Computed values

crystal & symmetry & case & measured & theory & remark & result \\
\hline
FeNi6Zn & P4/mmm & neutral H interstitial, 32-atom cell, from the pure elements & - & DFT-PBEsol & - & formation energy -0.31 eV \\
(001) RhBiSe surface & P2₁3 & 9.4 Å thick layer & - & DFT (r2SCAN) & - & mean distance to the nearest neighbour 2.513 Å; distance between the film's outermost nuclei 7.950 Å; shortest distance between two atoms 2.375 Å \\
BaSr3Si6 & Amm2 & - & - & DFT (r2SCAN) & - & mean distance from Ba to its 7 nearest neighbours 3.404 Å \\
KNa₂YCl₆ & R3 & substitutional Te impurity at the Cl site (Te(Cl)) (site 1 of 2), substitution level 1/18 & - & r2SCAN+D3(BJ)-ATM & doubtful: it includes the strain energy of another functional's geometry & substitution energy 3.61 eV \\
(11-20) InGa₄P₂Sb₃ surface & R3m & 6.3 Å thick layer & - & DFT (LDA) & - & calculated band gap 0.24 eV \\
Sn3S4Se2 & C2/m & sheet, 2 layers & - & DFT (LDA) & - & ionization potential 6.23 eV \\
Mg₂SnSiN₄ & P222₁ & neutral Si vacancy (V(Si)), supercell size: 32 atoms & - & hybrid DFT (HSE06) & - & mean outward shift of the defect site's first shell of neighbours 0.403 Å; largest shift of a host atom 0.413 Å \\
Sr₃In₇Ga₄ & P-1 & neutral Sr-on-In antisite defect (Sr(In)) (5-fold site), relative to the pure elements, supercell of 28 atoms & - & DFT-PBEsol & doubtful: a reported test of magnetic order or of stability may not show what is said of it & formation energy 0.43 eV \\
(100) KHI₂ surface & I4/mcm & 3.9 Å thick layer & - & DFT (r2SCAN) & - & electron affinity 1.91 eV \\
(010) AgCuNiSn surface & Ama2 & 8.9 Å thick layer & - & HSEsol & - & calculated band gap 0.00 eV \\
(001) AgCu surface & P2₁/m & 17.9 Å thick layer & - & PET-OMat-S (machine-learned potential) & - & surface energy 1.04 J/m² \\
(100) AcHO₂ surface & P2₁ & 17.0 Å thick layer & - & MS2 & - & ionization potential 4.55 eV \\
RhAu2Zn3 & P4/mmm & neutral Zn-on-Au antisite, 24-atom cell, from the pure elements & - & PET-OMAD-S (machine-learned potential) & - & formation energy 0.27 eV \\
Pd₈AgTe₂ & C2/m & - & - & PET-MAD-S 1.6 (machine-learned potential) & - & formation energy -0.20 eV per atom \\
Na₄NiTeO₆ & P-1 & neutral O vacancy (V(O)) (site 3 of 6), relative to the pure elements, supercell of 48 atoms & - & DFT (r2SCAN) & - & formation energy 3.36 eV \\
(100) YbCeSe₃ surface & Cmcm & 4.0 Å thick layer & - & hybrid DFT (HSE06) & doubtful: it includes the strain energy of another functional's geometry & surface energy 0.42 J/m² \\
(010) ScInAlN₃ surface & C2/c & 4.7 Å thick layer & - & hybrid DFT (HSE06) & doubtful: it includes the strain energy of another functional's geometry & surface energy 2.54 J/m² \\
LiP & P2₁/c & substitutional Te impurity at the P site (Te(P)) (4-fold site), substitution level 1/32 & - & SevenNet-l3i5 (machine-learned potential) & - & substitution energy 0.20 eV \\
ZrMoCr₂C₂ & P4mm & - & - & r2SCAN+rVV10 & - & density of states within about 0.4 eV of the Fermi level 0.579 states/eV per atom \\
CaZnSiGeN₄ & I-4 & - & - & DFT-PBEsol & - & calculated band gap 2.31 eV \\
Sr2Ca2SbBiO & I4mm & (100) surface, 4.8 Å film & - & hybrid DFT (HSE06) & - & ionization potential 3.24 eV \\
rock-salt SrO & - & - & volume = 17.18 Å³/atom (diffraction) & SCAN & - & volume 17.2 Å³ per atom \\
HgTe & F-43m & Sn substituting for Hg, 1 in 16 & - & DFT (r2SCAN) & - & substitution energy 0.72 eV \\
V₂Ti₂O₇ & C2/m & substitutional Nb impurity at the Ti site (Nb(Ti)), substitution level 1/6 & - & DFT-PBEsol & - & density of states within about 0.4 eV of the Fermi level 0.488 states/eV per atom; spin polarisation near the Fermi level 85.42 %; net spin moment of the cell 13 μB; largest spin moment on one atom 1.630 μB \\